Computed values

With DFT-PBEsol, we obtain for cuprous chromite (space group Cmcm, no. 63) (at 6 GPa) a computed bandgap energy of 1.01 eV. Experiment gives CuCrO2 (R-3m) at ambient pressure a band gap of 3.2 eV. Calculations on Cd3 Ga2 Si2 Sr2 Zn1 (space group C2, no. 5) with HISS yield a computed bandgap energy of 0.00 eV. With OFR2, we obtain for Sr2Zn4AlInSi2 (space group C2) a computed bandgap energy of 0.00 eV. Calculations on VS2 (space group R-3m) (+1.6% biaxial strain in the (0001) plane, other dimensions held) with r2SCAN+D3(BJ) yield a computed bandgap energy of 0.00 eV. Calculations on gallium(II) sulfide (space group R-3m, no. 166) (+1.12% shear strain between [1-100] and [0001]) with N12-SX yield a computed bandgap energy of 2.62 eV. In experiments on GaS (3-layer polytype, R-3m), the band gap is 2.55 eV (film, room-temperature photoluminescence). With rSCAN, we obtain for InBPSb (space group R3m) (-1.5% uniaxial strain along [0001], other dimensions held) a computed bandgap energy of 0.75 eV. With DFT (LDA), we obtain for scheelite-type calcium molybdate (+1% biaxial strain in the (110) plane) a computed bandgap energy of 3.19 eV. Experimentally, unstrained CaMoO4 (tetragonal scheelite, I41/a) has a band gap of 3.79 eV (powder, UV-vis diffuse reflectance). Calculations on Ag1 Cu1 In1 Mg1 (space group F-43m, no. 216) with HISS+SOC yield a computed bandgap energy of 0.00 eV.